First-principles data

1. AlCuMo in Imma, pressure: 12 GPa: DFT (PBEsol) a 4.672 Å, cell length b 4.660 Å, unit-cell edge length c 7.649 Å, calculated density 7.439 g/cm3, average nearest-neighbor distance 2.465 Å, mean bond length between the Mo site and its 6 nearest neighbours 2.460 Å
2. WO3 in Pbcm: DFT (PBEsol) a 3.891 Å, cell length b 7.664 Å, unit-cell edge length c 7.468 Å, calculated density 6.915 g/cm3 [experimental value: WO3 (P21/c): density 7.16 g/cm³ (specific gravity)]
3. TiHfPb2O6 in P4mm: DFT-LDA a 5.587 Å, unit-cell edge length c 4.141 Å, calculated density 9.466 g/cm3, average nearest-neighbor distance 2.032 Å, distance from oxygen to the closest atom in its first coordination shell 1.768 Å, longest O bond length in the first coordination shell 2.166 Å
4. Zn4SeS3 in P-43m, pressure: 10 GPa: DFT (PBEsol) a 5.242 Å, calculated density 5.035 g/cm3, average nearest-neighbor distance 2.260 Å, distance from sulfur to the closest atom in its first coordination shell 2.249 Å, longest S bond length in the first coordination shell 2.249 Å, ΔV/V -9.979 %
5. NbTaS2Se2, nanosheet: DFT (PBE) a 3.407 Å, cell length b 5.927 Å, average nearest-neighbor distance 2.514 Å, thickness between the outermost atoms 3.329 Å
6. Sr2PtTeO6 in I4/m, at 6 GPa: DFT (PBE) a 5.675 Å, unit-cell edge length c 8.293 Å, calculated density 7.386 g/cm3, average nearest-neighbor distance 2.160 Å, distance from strontium to the closest atom in its first coordination shell 2.583 Å, longest Sr bond length in the first coordination shell 2.837 Å
7. rhombohedral Sb, pressure: 4 GPa: DFT (PBE) a 4.297 Å, unit-cell edge length c 10.86 Å, calculated density 6.987 g/cm3, average nearest-neighbor distance 2.928 Å, distance from antimony to the closest atom in its first coordination shell 2.928 Å, longest Sb bond length in the first coordination shell 2.928 Å [experimental value: Sb (arsenic structure, R-3m) at ambient pressure: a = 4.31, c = 11.279 Å (299 K, X-ray diffraction); Sb (trigonal, R-3m) at ambient pressure: density 6.62 g/cm³ (293 K)]
8. LaH2F in P6/mmm, -2% uniaxial strain along [11-20]: DFT (PBEsol) a 4.142 Å, unit-cell edge length c 4.616 Å, calculated density 3.924 g/cm3, average nearest-neighbor distance 2.326 Å, distance from fluorine to the closest atom in its first coordination shell 2.308 Å, longest F bond length in the first coordination shell 2.308 Å
9. 4H-GeC in P6_3mc, under biaxial strain of +1% in the (0001) plane: DFT (r2SCAN) a 3.259 Å, unit-cell edge length c 10.56 Å, calculated density 5.786 g/cm3, average nearest-neighbor distance 1.986 Å, distance from carbon to the closest atom in its first coordination shell 1.980 Å, longest C bond length in the first coordination shell 1.993 Å
10. Cd2BaO3 in Cmmm, pressure: 2 GPa: DFT (PBEsol) a 4.482 Å, cell length b 12.78 Å, unit-cell edge length c 3.565 Å, calculated density 6.672 g/cm3, average nearest-neighbor distance 2.246 Å, d_avg (O site to first-shell neighbours) 2.193 Å
11. Cr2W2ZrHf in Imm2, under uniaxial strain of +0.8% in the [010] direction: DFT (PBEsol) a 5.097 Å, cell length b 5.311 Å, unit-cell edge length c 7.223 Å, calculated density 12.59 g/cm3, average nearest-neighbor distance 2.700 Å, distance from tungsten to the closest atom in its first coordination shell 2.577 Å
12. HfZr3O8 in P-4m2, -4.5% biaxial strain in the (001) plane: DFT (PBE) a 3.451 Å, unit-cell edge length c 10.81 Å, calculated density 7.478 g/cm3, average nearest-neighbor distance 2.029 Å, distance from hafnium to the closest atom in its first coordination shell 2.021 Å, longest Hf bond length in the first coordination shell 2.021 Å
13. CdI2-type MgI2, under biaxial strain of -2% in the (0001) plane: PBE+D3(BJ) a 4.039 Å, unit-cell edge length c 6.902 Å, calculated density 4.737 g/cm3, average nearest-neighbor distance 2.889 Å, distance from iodine to the closest atom in its first coordination shell 2.889 Å, longest I bond length in the first coordination shell 2.889 Å [experimental value: unstrained MgI2 (P-3m1): density 4.43 g/cm³ (observed density); unstrained MgI2 (hexagonal, P-3m1): a = 4.148, c = 6.894 Å]
14. BaSrHf2O6 in P4/mmm, -1% biaxial strain in the (001) plane: DFT (PBE) a 4.143 Å, unit-cell edge length c 8.409 Å, calculated density 7.800 g/cm3, average nearest-neighbor distance 2.248 Å, distance from oxygen to the closest atom in its first coordination shell 2.072 Å, longest O bond length in the first coordination shell 2.130 Å
15. SnMo3S5Se3 in P3m1: PBE+D3(BJ) a 3.308 Å, unit-cell edge length c 24.39 Å, calculated density 5.776 g/cm3, average nearest-neighbor distance 2.491 Å, distance from selenium to the closest atom in its first coordination shell 2.533 Å, longest Se bond length in the first coordination shell 2.542 Å
16. AlLa6Mg in P4/mmm: DFT (PBEsol) a 4.951 Å, unit-cell edge length c 9.898 Å, calculated density 6.054 g/cm3, average nearest-neighbor distance 3.455 Å
17. Al2ZnCGe in P3m1: DFT (PBE) (remark: doubtful) a 3.332 Å, unit-cell edge length c 8.796 Å, average nearest-neighbor distance 2.287 Å
18. CeCdCuO4 in I4mm, +1% uniaxial strain along [110]: DFT (r2SCAN) a 3.888 Å, unit-cell edge length c 11.66 Å, calculated density 7.160 g/cm3, average nearest-neighbor distance 2.124 Å, distance from copper to the closest atom in its first coordination shell 1.948 Å, longest Cu bond length in the first coordination shell 1.948 Å
19. MoHfCN in P3m1: DFT (PBEsol) a 2.972 Å, unit-cell edge length c 5.739 Å, calculated density 11.36 g/cm3, average nearest-neighbor distance 2.199 Å, distance from molybdenum to the closest atom in its first coordination shell 2.158 Å, longest Mo bond length in the first coordination shell 2.180 Å
20. V3Mn4NaO12 in Im-3: PBE+U a 7.483 Å
21. Ni2GeSi in Pmn21, -1% uniaxial strain along [100]: DFT (PBE) a 3.357 Å, cell length b 5.355 Å, unit-cell edge length c 5.762 Å, calculated density 6.992 g/cm3, average nearest-neighbor distance 2.323 Å, distance from germanium to the closest atom in its first coordination shell 2.368 Å
22. 3R-CuInO2, pressure: 1.5 GPa: DFT (r2SCAN) a 3.295 Å, unit-cell edge length c 17.37 Å, calculated density 6.418 g/cm3, average nearest-neighbor distance 1.918 Å, mean bond length between the In site and its 6 nearest neighbours 2.179 Å [experimental value: CuInO2 (3-layer polytype, R-3m) at ambient pressure: a = 3.29, c = 17.39 Å (powder)]
23. Ti2CaBaO6 in Fm-3m: DFT (PBEsol) a 7.820 Å, calculated density 5.127 g/cm3, average nearest-neighbor distance 2.117 Å
24. TiSiO4 in P2: DFT (PBEsol) a 5.469 Å, cell length b 5.935 Å, unit-cell edge length c 9.240 Å, calculated density 2.325 g/cm3, average nearest-neighbor distance 1.673 Å, angle between the a and c axes of the conventional cell 91.22 deg